compound; space group; system; functional; remark; result; measured
Nb4Mo; I4/m; -; r2SCAN; -; "lattice constant a 7.346 Å; unit-cell parameter c 3.240 Å; crystal density 8.883 g/cm3; average nearest-neighbor distance ⟨dNN⟩ 2.786 Å; shortest Nb nearest-neighbour distance 2.786 Å; first-shell Nb bond distance (max.) 3.345 Å"; -
Ag4AuSn; C2; -; r2SCAN; -; "lattice constant a 9.057 Å; unit cell dimension b 5.020 Å; unit-cell parameter c 5.654 Å; crystal density 11.33 g/cm3; average nearest-neighbor distance ⟨dNN⟩ 2.907 Å; conventional unit-cell parameter β 121.6 °"; -
Be5Zr; P6/mmm; -; r2SCAN; -; "lattice constant a 4.564 Å; unit-cell parameter c 3.462 Å; crystal density 3.625 g/cm3; average nearest-neighbor distance ⟨dNN⟩ 2.252 Å"; a = 4.564, c = 3.485 Å (CaCu5 type), density 3.598 g/cm³ (X-ray density)
KCl2; C2/m, #12; -; PBEsol; -; "lattice constant a 19.60 Å; unit cell dimension b 4.332 Å; unit-cell parameter c 4.426 Å; crystal density 1.948 g/cm3; average nearest-neighbor distance ⟨dNN⟩ 2.656 Å; mean shortest distance from Cl to any other atom 2.432 Å"; -
Si3C; R3m; at 2.5 GPa; r2SCAN; doubtful: the k-mesh, or the interpolation on it, may be too coarse; "lattice constant a 3.372 Å; unit-cell parameter c 17.54 Å; crystal density 2.777 g/cm3; relative volume variation -2.170 %"; -
NaRhF6; R-3, #148; (0001) biaxial strain, ε = -1.6%; r2SCAN; -; "lattice constant a 5.058 Å; unit-cell parameter c 14.93 Å; crystal density 3.613 g/cm3; average nearest-neighbor distance ⟨dNN⟩ 1.918 Å; shortest Rh nearest-neighbour distance 1.867 Å; first-shell Rh bond distance (max.) 1.867 Å"; unstrained NaRhF6 (R-3): a = 5.24, c = 14.62 Å (powder XRD)
CaCu2Si2; Fmmm, #69; -; PBEsol; doubtful: the k-mesh, or the interpolation on it, may be too coarse; "lattice constant a 5.668 Å; unit cell dimension b 5.688 Å"; -
TiSn3S3Se5; P3m1, #156; +0.8% uniaxial strain parallel to [1-100]; rVV10; -; "lattice constant a 3.809 Å; unit-cell parameter c 23.89 Å; crystal density 4.976 g/cm3; average nearest-neighbor distance ⟨dNN⟩ 2.643 Å; shortest S nearest-neighbour distance 2.440 Å; first-shell S bond distance (max.) 2.657 Å"; -
CsMgCuSe2; Cmme, #67; -; HSE06; -; "lattice constant a 6.537 Å; unit cell dimension b 14.78 Å; unit-cell parameter c 6.125 Å; crystal density 4.250 g/cm3; average nearest-neighbor distance ⟨dNN⟩ 2.632 Å"; -
BaSrMg4Ag6; P6/mmm; -; r2SCAN; -; "lattice constant a 6.037 Å; unit-cell parameter c 8.882 Å; crystal density 5.742 g/cm3; average nearest-neighbor distance ⟨dNN⟩ 2.926 Å; shortest Mg nearest-neighbour distance 2.808 Å; first-shell Mg bond distance (max.) 2.838 Å"; -
SiGe; Cm, #8; at 3 GPa; r2SCAN; -; "lattice constant a 12.87 Å; unit cell dimension b 3.881 Å; unit-cell parameter c 5.489 Å; crystal density 4.046 g/cm3; average nearest-neighbor distance ⟨dNN⟩ 2.355 Å"; -
RbSc2Cl7; Cmmm, #65; (001) biaxial strain, ε = -1.5%; r2SCAN; -; "lattice constant a 7.953 Å; unit cell dimension b 12.93 Å; unit-cell parameter c 5.014 Å; crystal density 2.728 g/cm3; average nearest-neighbor distance ⟨dNN⟩ 2.634 Å; shortest Rb nearest-neighbour distance 3.438 Å"; -
MoTe2 (molybdenum(IV) telluride); P-6m2, #187; -; r2SCAN+rVV10; -; "lattice constant a 3.537 Å; unit-cell parameter c 7.832 Å; crystal density 6.872 g/cm3; average nearest-neighbor distance ⟨dNN⟩ 2.720 Å"; MoTe2 (hexagonal, P63/mmc): density 7.7 g/cm³ (298 K)
W4Mo; Fmmm, #69; +0.8% uniaxial strain parallel to [010]; r2SCAN; -; "lattice constant a 3.157 Å; unit cell dimension b 4.516 Å; unit-cell parameter c 22.32 Å; crystal density 17.35 g/cm3; average nearest-neighbor distance ⟨dNN⟩ 2.732 Å; shortest Mo nearest-neighbour distance 2.730 Å"; -
Cs2NaZnF6; Fm-3m, #225; at 8 GPa; r2SCAN; -; "lattice constant a 8.328 Å; crystal density 5.385 g/cm3; average nearest-neighbor distance ⟨dNN⟩ 2.165 Å; shortest Cs nearest-neighbour distance 2.948 Å; first-shell Cs bond distance (max.) 2.948 Å; relative volume variation -12.30 %"; -
K2BaTa2O7; I4/mmm, #139; at 8 GPa; HSE06; -; "lattice constant a 3.950 Å; unit-cell parameter c 21.27 Å; crystal density 6.898 g/cm3; average nearest-neighbor distance ⟨dNN⟩ 2.104 Å; shortest O nearest-neighbour distance 1.826 Å; first-shell O bond distance (max.) 2.141 Å"; -
LiRhF6; R-3, #148; -; r2SCAN; doubtful: two programs disagree under PBEsol; lattice constant a 4.947 Å; a = 5.02, c = 13.559 Å (299 K, synchrotron powder XRD)
Sc2CF2; R-3m, #166; (0001) biaxial strain, ε = +1.5%; HSE06+D3; -; "lattice constant a 3.311 Å; unit-cell parameter c 21.44 Å; crystal density 3.425 g/cm3; average nearest-neighbor distance ⟨dNN⟩ 2.227 Å; shortest C nearest-neighbour distance 2.284 Å; first-shell C bond distance (max.) 2.284 Å"; -
rock salt tantalum(IV) carbide; Fm-3m, #225; -; r2SCAN; -; "lattice constant a 4.462 Å; crystal density 14.42 g/cm3; average nearest-neighbor distance ⟨dNN⟩ 2.231 Å"; a = 4.456 Å, density 14.65 g/cm³ (NaCl type, X-ray)
eta-AuSn4; Ccce, #68; -; r2SCAN; -; "lattice constant a 6.490 Å; unit cell dimension b 12.03 Å; unit-cell parameter c 6.534 Å; crystal density 8.748 g/cm3; average nearest-neighbor distance ⟨dNN⟩ 2.891 Å"; "a = 6.516 Å (298 K, Bond X-ray diffractometry, on the paper's own axes); AuSn4 (η, PtSn4 type, Aea2): density 9.2 g/cm³"
RaS (radium sulphide); P6_3/mmc, #194; -; r2SCAN; -; "lattice constant a 4.539 Å; unit-cell parameter c 7.990 Å; crystal density 6.013 g/cm3; average nearest-neighbor distance ⟨dNN⟩ 3.295 Å; avg. distance from S to its 6 NNs 3.295 Å"; RaS (Fm-3m): density 6.03 g/cm³
CsAuF6 (cesium hexafluoroaurate(V)); R-3m, #166; (0001) biaxial strain, ε = -1%; HSE06; -; "lattice constant a 8.101 Å; unit-cell parameter c 8.231 Å; crystal density 4.727 g/cm3; average nearest-neighbor distance ⟨dNN⟩ 2.053 Å; shortest Au nearest-neighbour distance 1.895 Å; first-shell Au bond distance (max.) 1.895 Å"; -
ZnCrF6; R-3, #148; -; HSE06; -; "lattice constant a 5.174 Å; unit-cell parameter c 13.32 Å; crystal density 3.733 g/cm3; average nearest-neighbor distance ⟨dNN⟩ 1.844 Å; shortest F nearest-neighbour distance 1.817 Å; first-shell F bond distance (max.) 2.032 Å"; -
N (elemental nitrogen); P6_3/mmc, #194; -; HSE06+D3; doubtful: two programs disagree under rVV10; "lattice constant a 3.669 Å; unit-cell parameter c 7.427 Å; shortest N nearest-neighbour distance 1.102 Å; first-shell N bond distance (max.) 1.102 Å"; a = 4.03, c = 6.57 Å (β)
Na2LiTlI4; Cmmm, #65; (010) biaxial strain, ε = +1%; r2SCAN; -; "lattice constant a 9.435 Å; unit cell dimension b 12.97 Å; unit-cell parameter c 4.588 Å; crystal density 4.524 g/cm3; average nearest-neighbor distance ⟨dNN⟩ 3.162 Å; shortest Tl nearest-neighbour distance 3.445 Å"; -
InGaS2; R3m, #160; -; r2SCAN+D3(BJ); -; "lattice constant a 3.713 Å; unit-cell parameter c 23.96 Å; crystal density 4.332 g/cm3; average nearest-neighbor distance ⟨dNN⟩ 2.428 Å; shortest Ga nearest-neighbour distance 2.368 Å; first-shell Ga bond distance (max.) 2.616 Å"; -
In4GaSb5; Imm2, #44; (001) biaxial strain, ε = +2.4%; r2SCAN; -; "lattice constant a 4.695 Å; unit cell dimension b 23.43 Å; unit-cell parameter c 6.298 Å; crystal density 5.452 g/cm3; average nearest-neighbor distance ⟨dNN⟩ 2.789 Å; shortest Sb nearest-neighbour distance 2.686 Å"; -
TaW3N4; Amm2, #38; -; PBEsol; -; "lattice constant a 2.864 Å; unit cell dimension b 5.741 Å; unit-cell parameter c 9.919 Å; crystal density 16.05 g/cm3; average nearest-neighbor distance ⟨dNN⟩ 2.182 Å"; -
sinoite (disilicon dinitride oxide); -; (010) biaxial strain, ε = -1.5%; r2SCAN; -; "lattice constant a 8.752 Å; unit cell dimension b 5.537 Å; unit-cell parameter c 4.783 Å; crystal density 2.871 g/cm3; average nearest-neighbor distance ⟨dNN⟩ 1.655 Å; shortest Si nearest-neighbour distance 1.618 Å"; "Si2N2O (Cmc21): a = 8.872, b = 5.492, c = 4.849 Å (diffraction, on the paper's own axes); unstrained Si2N2O (Cmc21): density 2.8 g/cm³ (theoretical (fully dense) density)"
chalcopyrite copper indium disulfide; -; -; HSE06; -; "lattice constant a 5.551 Å; unit-cell parameter c 11.19 Å; crystal density 4.674 g/cm3; average nearest-neighbor distance ⟨dNN⟩ 2.378 Å"; a = 5.52 Å (298 K), density 4.8 g/cm³ (roquesite, given as specific gravity)
CaCu2SiS4; I-42m, #121; -; r2SCAN; -; "lattice constant a 5.876 Å; unit-cell parameter c 9.073 Å; crystal density 3.429 g/cm3; average nearest-neighbor distance ⟨dNN⟩ 2.257 Å; shortest Si nearest-neighbour distance 2.127 Å; first-shell Si bond distance (max.) 2.127 Å"; -
kotulskite (palladium monotelluride); -; -; r2SCAN; -; "lattice constant a 4.184 Å; unit-cell parameter c 5.736 Å; crystal density 8.938 g/cm3; average nearest-neighbor distance ⟨dNN⟩ 2.809 Å; shortest Te nearest-neighbour distance 2.809 Å; first-shell Te bond distance (max.) 2.809 Å"; a = 4.152, c = 5.67 Å (NiAs type), density 9.18 g/cm³ (kotulskite, nickeline type)